Simulation summary

Ba2Ni2In (space group R-3m), at 1 GPa by PET-OMat-S (machine-learned potential) → average volume per atom 32 Å³/atom
Ta2HfSi3C6 (space group P3m1) by DFT-HSE06 → average volume per atom 12 Å³/atom
GaVO4 (space group C2/m) by r²SCAN+D3(BJ) → average volume per atom 11 Å³/atom
ScTiFe₄ (space group F4̄3m, #216) by MACE-MPA-0 (machine-learned potential) → average volume per atom 14 Å³/atom
ordered InAs₀.₄Sb₀.₆ (space group R3̄m, #166) by DFT-HSE06 → average volume per atom 26 Å³/atom
β-GaSe (space group P63/mmc) by r²SCAN+D3(BJ) → average volume per atom 25 Å³/atom; vs experiment: volume = 24.13 Å³/atom (diffraction)
Ca₂Mg₂AsSe₂Cl (space group Imm2, #44) by vdW-DF3-opt1 → average volume per atom 23 Å³/atom
MgCu2SiSeTe3 (space group Cm), +0.75% biaxial strain in the (001) plane by PET-MAD-S 1.6 (machine-learned potential) → average volume per atom 26 Å³/atom
CuInSiS₄ (space group I4̄, #82), -0.5% (001) biaxial strain by DFT-PBEsol → average volume per atom 21 Å³/atom
Pt2Al3 (space group I4/mmm) by PET-OMat-S (machine-learned potential) → average volume per atom 15 Å³/atom
CaGa₂S₃Se (space group P1, #1) by SOGGA → average volume per atom 23 Å³/atom
BeCd₃SeTe₃ (space group Amm2, #38) by AM05+U → average volume per atom 30 Å³/atom
La₂Pt₂Zn (space group C2/m, #12) by optPBE-vdW → average volume per atom 23 Å³/atom
Cd₃Hg₂Zn₃S₈ (space group P3m1, #156), under an applied pressure of 4.5 GPa by DFT-PBEsol → average volume per atom 21 Å³/atom
GaAlSb2 (space group R3m), +2.4% biaxial strain in the (0001) plane by DFT-PBEsol → average volume per atom 30 Å³/atom
La₃Au₃Bi₂SbH₃ (space group R3, #146) by DFT-HSE06 → average volume per atom 22 Å³/atom
SiTe₂ (space group I4̄2d, #122), uniaxial strain ε = +1.6% along [001] by DFT-PBEsol → average volume per atom 32 Å³/atom
InGa₃Al₂P₆ (space group Cm, #8) by DFT-PBEsol → average volume per atom 21 Å³/atom
GaBAs₂ (space group R3m, #160) by DFT-HSE06 → average volume per atom 18 Å³/atom
B₂AsN (space group P4̄m2, #115), under an applied pressure of 8 GPa by DFT-r2SCAN → average volume per atom 9 Å³/atom
SrPb₅S₆ (space group C2/m, #12) by optPBE-vdW → average volume per atom 28 Å³/atom
Mg4MnSe2Te3 (space group Imm2) by DFT-PBEsol (remark: not the ground state) → average volume per atom 30 Å³/atom
Cd₂HgZnTe₄ (space group Pm, #6) by rev-vdW-DF2 → average volume per atom 34 Å³/atom
ordered Sn₀.₂Si₀.₈C (space group P3m1, #156) by DFT (LDA) → average volume per atom 11 Å³/atom
MgHg₂Te₃ (space group I4̄m2, #119) by DFT-r2SCAN → average volume per atom 35 Å³/atom
Nb₂W₅ (space group R3̄m, #166), -0.5% (0001) biaxial strain by DFT-HSE06 → average volume per atom 16 Å³/atom
Ta₂TiIr (space group Fm3̄m, #225) by PET-MAD-S 1.6 (machine-learned potential) → average volume per atom 16 Å³/atom
Hg4Ag3 (space group I4/mmm) by DFT-HSE06 → average volume per atom 21 Å³/atom
Sr₂ZrSnO₆ (space group C2/m, #12) by r²SCAN+D3(BJ)-ATM → average volume per atom 14 Å³/atom
Sr₂CuO₄ (space group I4/mmm, #139) by DFT-PBEsol → average volume per atom 13 Å³/atom
Ag₃PdCu₂Sn₂ (space group Amm2, #38) by DFT-r2SCAN → average volume per atom 17 Å³/atom
HfTiZnGa (space group I4̄m2, #119) by DFT (LDA) → average volume per atom 16 Å³/atom